Calculated properties

La2IrAuC (P4/mmm) by r2SCAN => V/N 22 Å³ per atom
Y3(BO3)S3 (P-1) by r2SCAN => V/N 16 Å³ per atom
HfPd4In3 (I4/mmm) by r2SCAN => V/N 18 Å³ per atom
C15H11ClO2 (P2_1) by r2SCAN+rVV10 => V/N 10 Å³ per atom
LiTl2NpSe4 (P2/m) by r2SCAN+rVV10 => V/N 27 Å³ per atom
Y2RhTe (R3m) by r2SCAN+rVV10 => V/N 26 Å³ per atom
BaNi4Sb12 (Im-3) by r2SCAN => V/N 24 Å³ per atom
CeTh2O6 (P-3m1) by r2SCAN => V/N 14 Å³ per atom
MnPt2Zn6 (C2/m) by r2SCAN => V/N 14 Å³ per atom
HfTiZnGa (I-4m2) by r2SCAN => V/N 17 Å³ per atom
Na4HgBi2 (R-3m) by r2SCAN+rVV10 => V/N 35 Å³ per atom
Y2ScVO6 (R3) by r2SCAN+U => V/N 12 Å³ per atom
Ba2Mn2AlF11 (P3_2) by r2SCAN+U => V/N 14 Å³ per atom
LiAlB14 (Imma) by r2SCAN => V/N 8 Å³ per atom
TaNbZn (Cmme) by r2SCAN => V/N 17 Å³ per atom
AgPtPS2 (Cmc2_1) by r2SCAN => V/N 18 Å³ per atom
Cs4MnBr6 (R-3c) by r2SCAN+U+rVV10 => V/N 39 Å³ per atom
C16H20N2 (P21/c) by r2SCAN+rVV10 => V/N 8 Å³ per atom
LiCeAc2S5 (Cmc2_1) by r2SCAN => V/N 25 Å³ per atom
Hf2Ni2Cu2InAl (P-4m2) by r2SCAN => V/N 15 Å³ per atom
LaAuIn3 (I4mm) by r2SCAN => V/N 25 Å³ per atom
Zn6Ga12Sn (R-3m) by r2SCAN => V/N 18 Å³ per atom
TaMo5 (P4/mmm) by r2SCAN => V/N 16 Å³ per atom
YCuZn2 (Cmcm) by r2SCAN => V/N 17 Å³ per atom
PtAg6Au5 (Immm) by r2SCAN => V/N 17 Å³ per atom
La2PdZn (P21/m) by r2SCAN => V/N 27 Å³ per atom
Mg4Pd5Ag (P4/mmm) by r2SCAN => V/N 16 Å³ per atom
CsNpVCl6 (P312) by r2SCAN+U+rVV10 => V/N 34 Å³ per atom
Ca8Pd2Au3 (Cmmm) by r2SCAN => V/N 28 Å³ per atom
Zr3PdS (Cmcm) by r2SCAN => V/N 20 Å³ per atom
Sc2MgCu3 (P-3m1) by r2SCAN => V/N 16 Å³ per atom
SnS (I4/m) by r2SCAN+rVV10 => V/N 29 Å³ per atom [observed: SnS (Pnma): volume = 24.31 Å³/atom (diffraction)]